Computed values

Within GGA-PBE, Al$_{6}$PAs$_{5}$ in Pm (-4.5% biaxial (001) strain at constant perpendicular cell length) is found to have a hole effective mass (harmonic mean over directions) of 0.284 m0.
Within HSE, BaPbTi$_{2}$O$_{6}$ in Amm2 is found to have a calculated min. direct gap of 4.106 eV.
Within LDA, an ultrathin sheet of PtSSe is found to have a calculated min. direct gap of 1.676 eV.
bulk Janus 3R-MoSSe was studied in r²SCAN+rVV10, where its cell volume per atom equals 19 Å³/atom.
Na2In2S3 in C2/m (+1.6% biaxial strain in the (010) plane) was studied in GGA-PBE, where its unit cell dimension a equals 7.052 Å, its length of lattice vector b equals 11.91 Å, its length of lattice vector c equals 9.002 Å, its crystal density equals 3.378 g/cm^3, its average nearest-neighbor distance ⟨d$_{NN}$⟩ equals 2.695 Å and its shortest In nearest-neighbour distance equals 2.541 Å.
Within PET-OMat-S (machine-learned potential), LiVSe2 in R-3m is found to have a cell volume per atom of 19 Å³/atom.
Hf$_{2}$Zr$_{3}$VN$_{6}$ in C2 (+3% uniaxial deformation along [010], cell otherwise fixed) was studied in r²SCAN, where its density of states within about 0.4 eV of the Fermi energy equals 0.359 states/eV per atom, its E$_{strain}$ equals 13.03 meV/atom and its uniaxial normal stress (compression negative) equals 11.89 GPa.
Within rSCAN, ordered HgSe$_{0.4}$Te$_{0.6}$ in R$\bar{3}$m (remark: doubtful) is found to have a density of states within about 0.2 eV of the Fermi energy of 0.443 states/eV per atom.
Within LDA, RbLiNb2O6 in R3 (remark: doubtful: this method may have relaxed the cell to another structure than the given one) is found to have a hole effective mass (harmonic mean over directions) of 5.438 m0.
InSn in P6$_{3}$/mmc (+1% (11$\bar{2}$0) biaxial strain) was studied in PBE+D3(BJ), where its cell volume per atom equals 29 Å³/atom.
Within rSCAN, berlinite (AlPO$_{4}$) (remark: doubtful) is found to have a hole effective mass (harmonic mean over directions) of 3.821 m0.
Within PBE+D3(BJ), ordered In$_{0.4}$Al$_{0.6}$As in C2 (+2% (001) biaxial strain) is found to have a conduction-band effective mass of 0.05 m0.
marcasite-type RuSb$_{2}$ in Pnnm (-2% (001) biaxial strain) was studied in GGA-PBEsol, where its minimum optical phonon frequency ω$_{min}$ at the Γ point (imaginary modes negative) equals 88.98 cm⁻¹.
Within GGA-PBE, In$_{2}$Ga$_{3}$N$_{2}$As$_{3}$ in Imm2 is found to have a cell volume per atom of 20 Å³/atom.
Within GGA-PBE, W2MnFe in P4/mmm (on the lattice of V2MnFe) is found to have a density of states within about 0.2 eV of the Fermi energy of 0.982 states/eV per atom, a near-E$_{F}$ spin polarization of 27.51 % and a largest atomic spin magnetic moment of 1.484 μ_B.
Within r²SCAN, AlN in Fm-3m (remark: without LO-TO splitting) is found to have a highest optical phonon frequency at Γ of 475 cm⁻¹. In the lab, AlN (F-43m) shows a highest zone-centre phonon of 646 cm⁻¹ (film, infrared spectroscopic ellipsometry).
Within PBE+rVV10L, an ultrathin sheet of WMoS$_{2}$Se$_{2}$ (under an in-plane biaxial strain of +0.8%) (remark: doubtful) is found to have an ionization potential of 5.4 eV.
Within GGA-PBE, EuAl$_{2}$Si$_{2}$ in P$\bar{3}$m1 is found to have a crystal density of 4.083 g/cm^3, an average nearest-neighbor distance ⟨d$_{NN}$⟩ of 2.627 Å, a unit cell dimension a of 4.192 Å, a length of lattice vector c of 7.003 Å and a mean distance between the europium site and the 6 closest atoms of 3.049 Å. In experiments on it, a = 4.18, c = 7.252 Å (295 K, powder X-ray diffraction).
Within GGA-PBEsol, hexagonal La$_{2}$O$_{2}$S (+2.4% (10$\bar{1}$0) biaxial strain) (remark: without LO-TO splitting) is found to have a highest optical phonon frequency at Γ of 389 cm⁻¹.
PdNiSi2 in Pmn21 was studied in SCAN (remark: doubtful: it includes the strain energy of another functional's geometry), where its enthalpy of formation equals -0.5 eV/atom.
Within GGA-PBE, ZrVTa$_{2}$Ti$_{2}$C$_{6}$ in P3m1 (-1% (0001) biaxial strain) is found to have a density of states within about 0.4 eV of the Fermi energy of 0.307 states/eV per atom.
Within PET-OMat-S (machine-learned potential), PdCo$_{7}$ in Fmmm is found to have a minimum optical phonon frequency ω$_{min}$ at the Γ point (imaginary modes negative) of 113.6 cm⁻¹.
Within HSE06@PBE, ordered MoS$_{0.75}$Te$_{1.25}$ in Cm (-2.25% uniaxial deformation along [100], cell otherwise fixed) (remark: doubtful) is found to have a calculated energy band gap of 0.7 eV.
Within HSE06@PBE, BaTeF$_{6}$ in Fdd2 (uniaxially strained by +1% along [010]) is found to have a calculated min. direct gap of 7.174 eV.